Within rVV10, Ga2NP in P-3m1 is found to have an average volume per atom of 14 Å³/atom. K2Co2P2O9 in P-1, No. 2 was studied in PBE+U, where its average volume per atom equals 17 Å³/atom. When unstrained HgSe (F-43m) is measured, the volume is 28.15 Å³/atom (diffraction). Within PBEsol+D3, zinc-blende mercury(II) selenide (biaxially strained by +2.4% in the (001) plane) is found to have an average volume per atom of 28 Å³/atom. Within rev-vdW-DF2, zinc-blende SnGe is found to have an average volume per atom of 30 Å³/atom. Within PBE+D3(BJ), HfTiTe4 in P-3m1 (-0.5% uniaxial strain along [11-20]) is found to have an average volume per atom of 27 Å³/atom. Within PET-OMat-S (machine-learned potential), Ga5AlSb6 in Cm, No. 8 is found to have an average volume per atom of 30 Å³/atom. ZrTi5N6 in C2/m, No. 12 (biaxially strained by -2% in the (001) plane) was studied in SevenNet-l3i5 (machine-learned potential), where its average volume per atom equals 10 Å³/atom. MgSc2GeO6 in P21/c, No. 14 was studied in MACE-MPA-0 (machine-learned potential), where its average volume per atom equals 10 Å³/atom.